| Formula | Space group | System | Functional | Remark | Result | expt. |
|---|---|---|---|---|---|---|
| TaTi2W3 | P4/mmm | - | r2SCAN meta-GGA | - | bulk resistivity × MFP, c direction 6.244 10⁻¹⁶ Ω m² | - |
| InAl2As2Sb | Pm | - | B1WC | - | calculated energy band gap 1.0 eV | - |
| ordered Mg0.25Cd0.75Se | P-43m | - | HSE06 hybrid DFT | - | calculated minimum direct band gap 2.009 eV | - |
| TaNbO2Br4I2 | Cm | +1.6% uniaxial strain along [001] | r2SCAN+D3(BJ) | - | lattice parameter along the a axis 14.09 Å; b-axis length 3.833 Å; c 12.28 Å; crystallographic density Dx 5.162 g/cm3; mean distance to the closest neighbouring atom 2.328 Å; shortest Br–X distance (X in the first shell) 2.436 Å | - |
| ScSb | P63/mmc | at 2 GPa | DFT-LDA | - | V/N 24 Å³ per atom | ScSb (Fm-3m) at ambient pressure: volume 25.05 Å³/atom (diffraction) |
| LiZrIrPb | F-43m | - | vdW-DF-cx | - | V/N 17 Å³ per atom | - |
| La2CdO2 | Fmmm | - | r2SCAN+rVV10 | - | density of electronic states g(E) within roughly 0.4 eV on either side of the Fermi level 0.510 states/eV per atom | - |
| ordered Mg0.25Zn0.75Se0.5Te0.5 | P3m1 | at 8 GPa | r2SCAN meta-GGA | - | minimum optical phonon frequency ω_min at the Γ point (imaginary modes negative) 14.00 1/cm | - |
| Mg2LuAg | F-43m | on the lattice of Mg2LaAg | r2SCAN meta-GGA | - | mean distance to the closest neighbouring atom 3.171 Å; average distance from the Lu site to its 8 nearest neighbors 3.171 Å | - |
| LaSF | P4/nmm | - | PET-OMAD-S (machine-learned potential) | - | Hill shear modulus 34.91 GPa; VRH Young's modulus 91.73 GPa; elastic tensor component C11 126.1 GPa; elastic tensor component C12 67.78 GPa; elastic tensor component C13 52.19 GPa; elastic tensor component C33 142.5 GPa | - |
| BiTaO4 | I41/a | - | r2SCAN meta-GGA | without LO-TO splitting | highest-frequency Γ mode without LO–TO splitting 808 1/cm | - |
| ordered Cd0.5Hg0.25Zn0.25Te | Pm | - | DFT-LDA | - | formation enthalpy -0.3 eV atom⁻¹ | - |
| MoPt2Se4Te2 | P-3m1 | - | LDA (VWN) | - | density of electronic states g(E) within roughly 0.2 eV on either side of the Fermi level 0.506 states/eV per atom; maximum spin magnetic moment on a single atom 0.000 μ_B | - |
| pyrochlore Lu2Zr2O7 | - | - | r2SCAN meta-GGA | - | V/N 13 Å³ per atom | - |
| MnVCo6In4 | C2/m | - | GAM | doubtful | density of electronic states g(E) within roughly 0.4 eV on either side of the Fermi level 1.109 states/eV per atom; spin polarisation of the electronic states near the Fermi level -52.98 %; maximum spin magnetic moment on a single atom 3.699 μ_B | - |
| La2Si | Cmcm | - | r2SCAN meta-GGA | - | density of electronic states g(E) within roughly 0.2 eV on either side of the Fermi level 0.831 states/eV per atom; polarization-averaged intraband plasma energy 2.155 eV; orientationally averaged ρλ figure of merit 35.85 10⁻¹⁶ Ω m² | - |
| LiAgAl2S4 | I-4 | fixed LiAgAl2Se4 cell | HSE06 hybrid DFT | - | calculated energy band gap 3.3 eV | - |
| NbVF6 | I4/mmm | - | r2SCAN meta-GGA | - | formation enthalpy -3.2 eV atom⁻¹ | - |
| Cu2PtNi | Pmmm | - | vdW-DF-C09 | - | formation enthalpy 0.0 eV atom⁻¹ | - |
| BaTiF6 | Cmme | - | r2SCAN+D3(BJ) | - | minimum optical phonon frequency ω_min at the Γ point (imaginary modes negative) -73.22 1/cm; mean high-frequency relative permittivity 2.776; direction-averaged n(0) 1.666 | - |
| RuAuSn4 | P4/mmm | - | HSE06 hybrid DFT | - | V/N 23 Å³ per atom | - |
| MnAl | P4/mmm | at 15 GPa | DFT (PBEsol) | doubtful: the cells may differ in a second way, such as a distortion that only some of them made, so their differences needn't come from the stated change; without LO-TO splitting | highest-frequency Γ mode without LO–TO splitting 391 1/cm | - |
| SOI2 | P21/m | - | SevenNet-l3i5+D3(BJ) (machine-learned potential) | - | formation enthalpy -0.5 eV atom⁻¹ | - |
| AlVGe | P4/nmm | - | DFT-LDA | - | density of electronic states g(E) within roughly 0.2 eV on either side of the Fermi level 0.723 states/eV per atom | - |